## wurtzite InN
GFN1-xTB (tight binding) results
remark: without LO-TO splitting
ω_max(Γ): 432 cm⁻¹
experimental value: InN (F-43m): highest zone-centre phonon = 457 cm⁻¹ (film, Raman scattering)

## orthorhombic GeSe (Ibam, No. 72), at 2 GPa
revTPSS results
D(E) averaged from about 0.4 eV below to about 0.4 eV above EF: 0.228 states/eV per atom